PbHfS3 (space group Pnma, No. 62) was studied in PET-OMat-S (machine-learned potential), where its atomic volume equals 23.3 Å^3/atom. Measurements on it find a volume of 23.40 Å³/atom (diffraction). PtNi2CuTi4 (space group P4mm, No. 99) was studied in LDA, where its DOS within ~0.2 eV of EF equals 1.335 states/eV per atom. Within HSE06, Pb4HgS5 (space group I4) is found to have an atomic volume of 25.8 Å^3/atom. Within r2SCAN, Sr2BO3Br (space group P321, No. 150) is found to have an atomic volume of 22.5 Å^3/atom. Within HSE06+D3, LiH3O2 (space group C2/m) (+1.5% biaxial strain in the (001) plane, other dimensions held) is found to have a computed min. direct gap of 6.922 eV, a strain energy of 0.533 meV per atom and a mean in-plane stress σ∥ (positive = tensile) of 1.506 GPa. GaIn3AlN5 (space group R3m, No. 160) (with the lattice vectors of ScIn3AlN5) was studied in PBEsol, where its bulk modulus B equals 126 GPa. BaSrBi4O12 (space group C2/m, No. 12) (+0.8% (001) biaxial strain) was studied in HSE06, where its computed energy band gap equals 2.70 eV. Within HSE06, ST12 Ge is found to have a computed energy band gap of 1.01 eV. Ag8Cu (space group C2/m, No. 12) (+4.5% (100) biaxial strain, out-of-plane dimension fixed) was studied in EAM (force field), where its strain energy equals 43.83 meV per atom and its mean in-plane stress σ∥ (positive = tensile) equals 8.308 GPa. Within r2SCAN+rVV10, Ni5SnAs2 (space group Immm, No. 71) is found to have a formation enthalpy of -0.24 eV/atom. MnCd2 (space group P4/mmm, No. 123) was studied in LDA (remark: not the ground state), where its net magnetization equals 1.06 μ_B/atom. Within PBEsol, MgPd5Cu2 (space group I4/mmm, No. 139) is found to have a bulk modulus B of 166 GPa.